Calculated properties

1. monoclinic Y4AlCl5 [C2/m]: r2SCAN lattice constant a 17.82 Å, lattice constant b 3.841 Å, lattice constant c 8.314 Å, density 3.358 g/cm³, mean distance to the nearest neighbour 2.771 Å, β of the conventional cell 103.2 °
2. Hf3Ge2 [P4/mbm], Mg substituting for Ge, 1 in 12: r2SCAN lattice constant a 7.179 Å, lattice constant c 3.673 Å, mean distance from the doped site to its 9 nearest neighbours 2.848 Å, change in volume per atom 0.939 %
3. Ta2O5 [Pmmn], V substituting for Ta, 25% V: HSE06 lattice constant a 3.781 Å, lattice constant b 12.65 Å, lattice constant c 3.899 Å, mean distance from the doped site to its 6 nearest neighbours 1.930 Å, change in volume per atom -3.194 %
4. tetragonal PtAgCu2 [P4/mmm], palladium-on-silver substitution, 1 in every 8 substituted: r2SCAN lattice constant a 2.803 Å, lattice constant c 7.028 Å, mean distance from the doped site to its 12 nearest neighbours 2.708 Å, change in volume per atom -0.457 %
5. tetragonal Ca2Pt4GaSn3 [P-4m2]: r2SCAN lattice constant a 4.420 Å, lattice constant c 10.96 Å
6. monoclinic LaYRh2Ge4 [C2/m], tin-on-germanium substitution (site 2 of 3), 1 in every 16 substituted: r2SCAN (remark: doubtful: a label or description may not fit the structure that was computed) lattice constant a 16.76 Å
7. orthorhombic Ga2Al5N7 [Imm2], arsenic-on-nitrogen substitution (site 1 of 4), 14.3% As substitution: r2SCAN lattice constant a 3.178 Å, lattice constant b 23.17 Å, lattice constant c 4.510 Å, mean distance from the doped site to its 4 nearest neighbours 2.384 Å, change in volume per atom 10.93 %
8. cubic trinickel silicide [Pm-3m], gold-on-silicon substitution, 25% Au substitution: PBEsol lattice constant a 3.511 Å, mean distance from the doped site to its 12 nearest neighbours 2.545 Å, change in volume per atom 4.394 %
9. triclinic Ba2Ru7O18 [P-1]: r2SCAN (remark: doubtful) lattice constant a 6.768 Å, lattice constant b 7.149 Å, lattice constant c 7.531 Å
10. Zr6AgIn [Pm-3], Mg substituting for In, 1 in 4: r2SCAN lattice constant a 5.592 Å, mean distance from the doped site to its 12 nearest neighbours 3.141 Å, change in volume per atom 0.135 %
11. monoclinic NbW3S8 [Pm], bismuth-on-sulfur substitution (site 7 of 8), 1 in every 32 substituted: r2SCAN+D3(BJ) lattice constant a 6.469 Å, lattice constant b 3.217 Å, lattice constant c 11.15 Å, mean distance from the doped site to its 3 nearest neighbours 2.950 Å, change in volume per atom 1.704 %
12. Cu3Nb2O8 [P-1], Ca substituting for Cu (site 1 of 2), 1 in 6: r2SCAN (remark: not the ground state) lattice constant a 5.207 Å, lattice constant b 5.547 Å, lattice constant c 6.124 Å, mean distance from the doped site to its 4 nearest neighbours 2.211 Å, change in volume per atom 2.101 %
13. pyrochlore Y2V2O7, scandium-on-vanadium substitution, 1 in every 8 substituted: r2SCAN lattice constant a 10.03 Å, mean distance from the doped site to its 6 nearest neighbours 2.071 Å, change in volume per atom 1.130 %
14. rhombohedral MnBi2GeS6 [R3]: r2SCAN (remark: not the ground state; doubtful: the run may have ended in a false, metastable or unconverged electronic or spin state) lattice constant a 6.697 Å, lattice constant c 17.62 Å
15. La6As2P3Se [P-1]: r2SCAN lattice constant a 4.321 Å, lattice constant b 8.661 Å, lattice constant c 9.672 Å
16. triclinic Sn3SbBi3 [P-1], aluminum-on-tin substitution (site 2 of 3), 8.33% Al substitution: r2SCAN lattice constant a 7.072 Å, lattice constant b 6.967 Å, lattice constant c 9.338 Å, mean distance from the doped site to its 6 nearest neighbours 2.978 Å, change in volume per atom -1.160 %
17. tetragonal In2AsBi [P-4m2]: r2SCAN lattice constant a 4.535 Å, lattice constant c 6.471 Å
18. SrMgAgZn [R3m]: r2SCAN lattice constant a 4.689 Å, lattice constant c 16.36 Å
19. monoclinic YSbS3 [P21/m], silicon-on-antimony substitution, 1 in every 6 substituted: r2SCAN lattice constant a 7.528 Å, lattice constant b 3.990 Å, lattice constant c 7.702 Å, mean distance from the doped site to its 3 nearest neighbours 2.181 Å, change in volume per atom -1.051 %
20. MnPd2O6 [P-31m]: r2SCAN+rVV10 lattice constant a 5.163 Å, lattice constant c 4.269 Å
21. L12 Pt3In [Pm-3m], Ti substituting for In, 1 in 8: r2SCAN lattice constant a 4.002 Å, mean distance from the doped site to its 12 nearest neighbours 2.771 Å, change in volume per atom -0.904 %
22. Ba2Ir3O9 [I23], Ru substituting for Ir, 1 in 6: r2SCAN lattice constant a 9.440 Å, mean distance from the doped site to its 6 nearest neighbours 1.953 Å, change in volume per atom -0.358 %
23. orthorhombic ordered K0.2Na0.8I [Immm], cesium-on-potassium substitution, 1 in every 5 substituted: r2SCAN lattice constant a 4.642 Å, lattice constant b 6.719 Å, lattice constant c 23.48 Å, mean distance from the doped site to its 6 nearest neighbours 3.606 Å, change in volume per atom 1.794 %
24. Bi2Ge3O9 [P63/m]: HSE06 lattice constant a 7.048 Å, lattice constant c 10.02 Å [experiment: a = 7.006, c = 9.786 Å (diffraction)]